Computed values

Crystal	Space group	System	Functional	Remark	Result	experiment
tetragonal MgHf4In5(101) surface	No. 123	d_slab = 9.2 Å	HISS	-	work function 3.8 eV	-
orthorhombic magnesium sesquicarbide	No. 58	silver on the magnesium site, 1 out of 16	DSH	doubtful: a hybrid seldom loses a moment, so this one has probably kept a false state from its start	calculated widest gap near the Fermi level 2.216 eV; calculated gap between filled and empty levels 0.000 eV; net spin moment of the cell 0.000 μB; largest spin moment on one atom 0.000 μB	-
ilmenite-type magnesium metasilicate	-	tungsten on the silicon site, 1 out of 8	r2SCAN meta-GGA	-	lattice constant a 4.808 Å; lattice constant c 13.60 Å; mean distance from the doped site to its 6 nearest neighbours 2.007 Å; change in volume per atom 3.554 %	-
tetragonal RhCoNiAl3	No. 99	platinum on the rhodium site, 1 out of 4	SCAN+rVV10	doubtful: it includes the strain energy of another functional's geometry	substitution energy 0.1 eV	-
wurtz-stannite Ag2CdGeS4	-	bismuth on the cadmium site, 1 out of 4	HSE06 hybrid DFT	-	lattice constant a 7.974 Å; lattice constant b 7.069 Å; lattice constant c 6.726 Å; mean distance from the doped site to its 4 nearest neighbours 2.824 Å; change in volume per atom 1.797 %	-
orthorhombic ordered Rb0.5Na2.5As	No. 71	-	vdW-DF-cx	doubtful: it includes the strain energy of another functional's geometry	formation energy -0.4 eV/atom	-
YAu4Zn3	R-3m	-	PET-MAD-S 1.6 (machine-learned potential)	-	volume 18 Å³/atom	-
tetragonal Cs2GeI4(100) surface	No. 139	d_slab = 5.8 Å	HSEsol	-	calculated smallest direct gap 2.180 eV	-
La2Sc4Ge3O2	I4/mmm	-	r2SCAN meta-GGA	-	volume 20 Å³/atom	-
tetragonal CsFeF4	No. 129	neutral vacant cesium site (site 1 of 2), 24-atom host supercell	BLYP	not the ground state	calculated gap between filled and empty levels 0.000 eV	-
Ta2Se5	Pmmn	-	HSE06+D3	-	calculated band gap 1.5 eV	-
orthorhombic Ta2Nb10Sn3As	No. 47	gallium on the tin site (next to 12 Nb), 1 out of 6	r2SCAN meta-GGA	-	density of states within about 0.4 eV of the Fermi level 0.966 states/eV per atom	-
rhombohedral Ti3WRu4	No. 166	-	r2SCAN meta-GGA	-	density of states within about 0.4 eV of the Fermi level 1.023 states/eV per atom	-
tetragonal Sr2NiH5	No. 107	neutral vacant strontium site, 32-atom simulation cell, with respect to the elemental phases	HSE06 hybrid DFT	doubtful: it includes the strain energy of another functional's geometry	formation energy 1.3 eV	-
monoclinic Na2Te3Mo3O16	No. 5	neutral sodium self-interstitial, 24-atom host supercell	TASK	-	calculated widest gap near the Fermi level 2.734 eV; calculated gap between filled and empty levels 0.526 eV	undoped Na2Te3Mo3O16 (C2): band gap = 2.95 eV
ScNb2B4	Immm	(010) surface, 8.4 Å film	HISS	-	work function 4.3 eV	-
Zr3Fe2Rh	-	thin (110)-oriented layer, thickness ≈ 9 Å, indexed as {110} in the underlying cubic cell	HSE06 hybrid DFT	-	net magnetic moment 0.3 μB/atom	-
cubic MgYPt2	No. 225	-	r²SCAN+SOC	-	calculated band gap 0.0 eV	-
triclinic Pb6STe5	No. 2	neutral vacant lead site (next to 2 S and 4 Te), 24-atom host supercell	DFT (PBEsol)	-	calculated widest gap near the Fermi level 0.688 eV; calculated gap between filled and empty levels 0.000 eV	-
tetragonal K2VFCl4	No. 123	neutral vacant fluorine site, 32-atom host supercell	DFT (PBEsol)	-	density of states within about 0.4 eV of the Fermi level 0.367 states/eV per atom; spin polarisation near the Fermi level 100 %; net spin moment of the cell 9 μB; largest spin moment on one atom 1.709 μB	-
monoclinic BiSO3F(100) surface	No. 11	d_slab = 9.1 Å	HSEsol+SOC	-	ionization energy 7.6 eV	-
triclinic ordered CoSbTe0.75S0.25	No. 1	-	HSE06 hybrid DFT	doubtful: it includes the strain energy of another functional's geometry	energy of mixing from CoSbS and CoSbTe in the P21/c structure 43.77 meV/atom	-
Ga2SiSe	I-42d	(110) surface, 8.0 Å film	DFT (PBEsol)	-	electron affinity 4.2 eV	-
tetragonal Sn3Ge2Si(100) surface	No. 119	6.5-Å-thick slab passivated with hydrogen	HSE06 hybrid DFT	-	calculated band gap 1.7 eV	-
IrRh2	-	(001) film, about 11 Å thick, with Ni for the outermost Ir	DFT-LDA	-	density of states within about 0.2 eV of the Fermi level 1.506 states/eV per atom	-
ZnHfN2	R-3m	(11-20) surface, 5.0 Å film	HSE06 hybrid DFT	-	mean distance to the nearest neighbour 1.889 Å; distance between the film's outermost nuclei 3.503 Å; shortest distance between two atoms 1.816 Å	-
orthorhombic Hf3Co4Si4	No. 71	-	OFR2	doubtful: it includes the strain energy of another functional's geometry	formation energy -0.8 eV/atom	-
tetragonal Y2PtNiC	No. 123	neutral vacant nickel site, 30-atom host supercell	DFT (PBEsol)	-	density of states within about 0.4 eV of the Fermi level 0.545 states/eV per atom	-
hcp hafnium	-	-	r2SCAN meta-GGA	-	lattice constant a 3.195 Å; lattice constant c 5.031 Å; density 13.33 g/cm³; mean distance to the nearest neighbour 3.119 Å; shortest distance between two atoms 3.119 Å	a = 3.19 Å (hexagonal), density = 13.28 g/cm³ (hexagonal, 293 K)
rhombohedral Sc2PTe2	No. 166	two-dimensional structure, N = 2 layers	r²SCAN+SOC	-	density of states within about 0.2 eV of the Fermi level 0.460 states/eV per atom	-
monoclinic ordered ZrIrSi0.75Ge0.25	No. 6	-	r2SCAN meta-GGA	-	volume 16 Å³/atom	-
rhombohedral LaCuSO	No. 160	-	RPA@r²SCAN	doubtful: it includes the strain energy of another functional's geometry	energy of mixing from LaCuO2 and LaCuS2 in the R-3m structure 39.19 meV/atom	-